Simulation summary

Crystal	Symmetry	System	experiment	Theory	Remark	Result
Cu₃AsS₄	I4̄2m	compare: mixture	band gap = 1.2 eV	PBE	-	bandgap (GGA-PBE) 0.00 eV
AgLaOTe	P4/nmm	-	-	r2SCAN+rVV10	-	computed VBM–CBM gap 2.02 eV
Li₂BaZn₂O₄	C2/m	-	-	r2SCAN	-	computed VBM–CBM gap 3.03 eV
VCl₂·2H₂O	C2/m	-	-	PBE	-	net magnetization 0.00 Bohr magnetons per atom
NiCoAlO4	P4122	-	-	r2SCAN+U	-	ΔEf -1.98 eV/atom
Sc₇NCl₁₂	R3̄	-	-	r2SCAN+rVV10	-	computed VBM–CBM gap 0.00 eV
Bi2I3Cl3	C2/c	-	-	r2SCAN+rVV10	-	net magnetization 0.00 Bohr magnetons per atom
LiAsF6	R-3m	-	-	r2SCAN	-	volume 14.7 Å^3/atom
Cs₃Co₂O₅	C2	-	-	r2SCAN+U	-	net magnetization 0.00 Bohr magnetons per atom
HSi2O3Cl	P1	-	-	optB86b-vdW	-	volume 16.9 Å^3/atom
ordered CdGe₀.₅Si₀.₅P₂	I4̄	-	-	r2SCAN	-	volume 21.8 Å^3/atom
Rb₂CuBr₆	C2/c	-	-	r2SCAN	-	computed VBM–CBM gap 0.80 eV
ordered Rb₀.₅K₀.₅CoO₂	I4̄	-	-	r2SCAN	-	ΔEf -1.44 eV/atom
Ba₃AlSb₃	Cmce	-	density = 4.998 g/cm³ (orthorhombic, X-ray density)	r2SCAN+rVV10	-	ρ_calc 4.96 g cm⁻³; ΔE vs. competing phases -29 meV per atom; E_coh 3.82 eV/atom
boron phosphate	Pc	-	-	PBE	-	ΔEf -2.27 eV/atom
barium orthovanadate	R3̄m	-	-	r2SCAN	-	ΔEf -3.16 eV/atom
Cs₂Co₂O₅	R3̄m	-	-	r2SCAN+rVV10	-	ρ_calc 3.74 g cm⁻³; ΔE vs. competing phases 118 meV per atom; E_coh 4.21 eV/atom
Mg₂V₃O₆	C2/m	-	-	r2SCAN+rVV10	-	net magnetization 0.00 Bohr magnetons per atom
monoclinic dysprosium oxide	C2/m	compare: structure	Dy2O3 (Ia-3): volume = 15.01 Å³/atom (diffraction); Dy2O3 (cubic, Ia-3): formation enthalpy = -1865.2 kJ/mol, or -3.8663 eV/atom (298 K)	RPBE	4f levels left out	volume calculated with the RPBE functional 14.40 Å^3/atom; formation energy computed using the RPBE functional -3.342 eV/atom
BaFeO₃	C2/m	-	-	r2SCAN	-	ΔEf -2.25 eV/atom
Rb2DyCuSe3	R-3m	-	-	r2SCAN	-	volume 28.6 Å^3/atom
CsCu₃S₂	P3̄m1	-	-	r2SCAN+rVV10	-	ρ_calc 4.09 g cm⁻³; ΔE vs. competing phases 15 meV per atom; E_coh 3.81 eV/atom
Th₃NiAs₆	P4/nmm	-	-	r2SCAN	-	ρ_calc 8.94 g cm⁻³; ΔE vs. competing phases 55 meV per atom; E_coh 5.09 eV/atom; total density of states (TDOS) at EF 0.43 per eV per atom
Tl₂PdSnS₄	I4/mcm	-	-	Slack's formula on r2SCAN+rVV10's elastic constants	-	κL (Slack, 300 K) 0.6 W/m-K